First-principles data

GGA-PBEsol run on orthorhombic iron tetraboride, (0 1 0) surface, t_film = 7.9 Å (remark: doubtful) finished: surface energy γ = 4.0 J/m²
GGA-PBEsol run on ZrTi3O8 (space group I-42m) (remark: doubtful: it includes the strain energy of another functional's geometry) finished: enthalpy of formation = -3.2 eV/atom
GGA-PBE run on rutile GeO2 (space group P42/mnm) finished: cell volume per atom = 10 Å³ per atom [expt.: volume 9.23 Å³/atom (diffraction)]
DFT-LDA run on MoNbTe4 (space group P-6m2), V substituting for Mo, 1 in 4 (remark: doubtful) finished: average DOS within approximately ±0.4 eV of the Fermi level = 0.570 states/eV per atom
GGA-PBEsol run on tantalum(V) oxide, (010) slab, t ≈ 13 Å, outermost O atoms replaced with Se finished: average DOS within approximately ±0.2 eV of the Fermi level = 0.381 states/eV per atom
GGA-PBEsol run on AlO₃Ti (space group R3c), (112̄0) surface, t_film = 9.9 Å finished: surface energy γ = 1.5 J/m²
GGA-PBE run on MgCdSSe (space group P3m1), neutral Cd vacancy, 36-atom cell finished: net μ_spin per cell = 1.997 Bohr magnetons, max. atomic spin moment ms = 0.451 Bohr magnetons
rev-vdW-DF2 run on CClGa (space group P3̄m1), two-dimensional crystal, 2-layer stack finished: cleavage energy Ecl = 0.3 J/m²
PW91 run on Ca3LaSi8 (space group P-4m2), neutral O interstitial, 24-atom cell finished: average DOS within approximately ±0.4 eV of the Fermi level = 0.289 states/eV per atom
PBE0@PBE run on O₄Sn₃Zn (space group I4mm), two-dimensional crystal, 2-layer stack finished: calculated Eg = 2.9 eV
revTPSS run on In₃N₇Sc₄ (space group C2/m) finished: calculated maximum bandgap in the neighbourhood of the Fermi energy = 1.414 eV, calculated energy of the lowest unoccupied state relative to the highest occupied state = 1.414 eV
GGA-PBEsol run on Au₃Cd₂ (space group C2/m) finished: minimum nearest-neighbour distance = 2.877 angstrom